Computed values

Within PBEsol, monoclinic InGaAl2O6 (Cm, no. 8) (+3% biaxial strain in the (010) plane) is found to have a mean electron mass of 0.28 electron masses.
Within PBE, NaSnP (P63mc) (+3% biaxial strain in the (10-10) plane, other dimensions held) (remark: without LO-TO splitting) is found to have a top optical phonon of 297 cm⁻¹.
Within HSE06, an isolated sheet of CrOF is found to have a net moment of 1.00 μB per atom.
hexagonal hafnium mononitride (P6_3/mmc, no. 194) was studied in RPBE, where its bulk modulus equals 234 GPa. Measurements on HfN (rock salt, Fm-3m) find a bulk modulus of 306 GPa.
Within PBE, tetragonal MnPtNi6 (P4/mmm, no. 123) is found to have a volume of 11.8 Å³ per atom.
Within PBEsol, cubic niobium mononitride (Fm-3m, no. 225) is found to have a volume of 10.5 Å³ per atom. Measurements on it find a volume of 10.52 Å³/atom (diffraction).
rhombohedral CaCNSb (R3m, no. 160) was studied in PBE, where its theoretical smallest direct gap equals 0.710 eV.
B2 CoFe (Pm-3m, no. 221) (-1.2% biaxial strain in the (001) plane) was studied in MEAM (force field), where its lowest optical phonon at the zone centre (negative if imaginary) equals 287.0 cm⁻¹.
inverse perovskite Ca3SnO (+1.5% biaxial strain in the (001) plane) was studied in PBE, where its density equals 3.659 g/cm³, its mean distance to the nearest neighbour equals 2.628 Å, its shortest distance from O to its first shell of neighbours equals 2.399 Å, its longest distance from O to its first shell of neighbours equals 2.455 Å and its strain normal to the (001) plane equals -0.836 %.
Within PBEsol, α-cobalt metal (P6_3/mmc, no. 194) (remark: without LO-TO splitting) is found to have a top optical phonon of 270 cm⁻¹.
tetragonal Rb2Sn2O5 (P4/mmm, no. 123) (-1.2% uniaxial strain along [100]) was studied in SevenNet-0 (machine-learned potential), where its energy relative to the unstrained cell equals 0.448 meV/atom and its uniaxial stress, positive in tension equals -0.707 GPa.
trigonal EuGeSb2 (P3m1, no. 156) (on the lattice of EuSiSb2) was studied in PBEsol, where its mean distance to the nearest neighbour equals 2.734 Å and its mean distance from the Ge site to its 4 nearest neighbours equals 2.618 Å.
orthorhombic LuFePt (Imma, no. 74) was studied in r2SCAN, where its density of states within about 0.2 eV of the Fermi level equals 0.550 states/eV per atom, its spin polarisation near the Fermi level equals -28.80 % and its largest spin moment on one atom equals 2.834 μB.
monoclinic ordered Mg0.5Zn0.5O (Pm, no. 6) (-1% biaxial strain in the (001) plane) was studied in rigid-ion Morse (force field), where its energy relative to the unstrained cell equals 2.220 meV/atom and its mean in-plane stress, positive in tension equals -3.878 GPa.
Within r2SCAN, Pb2PdHgO4 (P4/mmm) (remark: doubtful) is found to have a density of states within about 0.2 eV of the Fermi level of 0.158 states/eV per atom.
orthorhombic ordered W0.5Mo0.5 (Cmmm, no. 65) was studied in PBE, where its energy of formation equals -0.01 eV per atom.
orthorhombic CuCoPtNi (Pmmm, no. 47) (+1.5% biaxial strain in the (100) plane) was studied in r2SCAN, where its density of states at the Fermi level equals 0.578 states/eV per atom, its mean Fermi velocity equals 4.760 10⁵ m/s, its spin polarisation near the Fermi level equals -58.52 % and its largest spin moment on one atom equals 2.144 μB.
monoclinic Pt3RuGe2Si2 (Pm, no. 6) was studied in MACE-MPA-0 (machine-learned potential), where its volume equals 15.6 Å³ per atom.
cubic V6Ni16As7 (Fm-3m, no. 225) was studied in PBE, where its net moment equals 0.36 μB per atom.
orthorhombic BaSrHf2O6 (Imm2, no. 44) (+1.12% shear strain between [100] and [010]) was studied in PBEsol (remark: doubtful), where its hole mass (harmonic mean over directions) equals 2.336 m_e.
TiTaRu2 (P4/mmm) (+4.5% shear strain between [100] and [001]) was studied in PBEsol, where its density of states within about 0.2 eV of the Fermi level equals 0.771 states/eV per atom, its mean Fermi velocity equals 3.238 10⁵ m/s, its energy relative to the unstrained cell equals 8.860 meV/atom and its shear stress equals 4.273 GPa.
Within PET-OMat-S (machine-learned potential), PtFe (Pm-3m) (remark: not the ground state) is found to have an energy of formation of -0.06 eV per atom. In experiments on PtFe (P4/mmm), the formation enthalpy is -0.238 eV per atom (give or take 0.02).
TiWCoAl3 (Amm2) was studied in SevenNet-0 (machine-learned potential) (remark: doubtful: it relaxed to a cell whose proportions differ from the given one's by over 8%), where its volume equals 14.4 Å³ per atom.
Within SCAN, cubic Nb6PbSn (Pm-3, no. 200) is found to have a density of states within about 0.2 eV of the Fermi level of 1.295 states/eV per atom.
rhombohedral Ga4As3 (R-3m, no. 166) was studied in PBEsol, where its density equals 6.329 g/cm³, its mean distance to the nearest neighbour equals 2.606 Å, its lattice constant a equals 3.792 Å, its lattice constant c equals 31.83 Å and its mean distance from the Ga site to its first shell of neighbours equals 2.641 Å.
rock-salt silver(I) chloride was studied in HSE06@PBE, where its theoretical band gap equals 2.35 eV. Experimentally, AgCl (Fm-3m) has a band gap of 3.28 eV.
monoclinic InGaAlP3 (Cm, no. 8) (-0.8% biaxial strain in the (100) plane) was studied in r2SCAN, where its volume equals 21.7 Å³ per atom.
Within PBEsol, orthorhombic ordered Sn0.1Ge0.9 (Imm2, no. 44) is found to have a longest distance from Sn to its first shell of neighbours of 2.629 Å.
Within SevenNet-0 (machine-learned potential), cubic BaCaMgTeO6 (F-43m, no. 216) is found to have a volume of 13.2 Å³ per atom.
monoclinic NbNiGe2Si2 (C2, no. 5) (at 5 GPa) was studied in PBEsol, where its theoretical band gap equals 0.00 eV.
Within LDA, orthorhombic Sn2SiGe3 (Imm2, no. 44) (-0.5% biaxial strain in the (001) plane) is found to have a volume of 24.8 Å³ per atom.
Within MACE-MPA-0 (machine-learned potential), an isolated sheet of aluminium monosulfide is found to have a lowest optical phonon at the zone centre (negative if imaginary) of 75.20 cm⁻¹.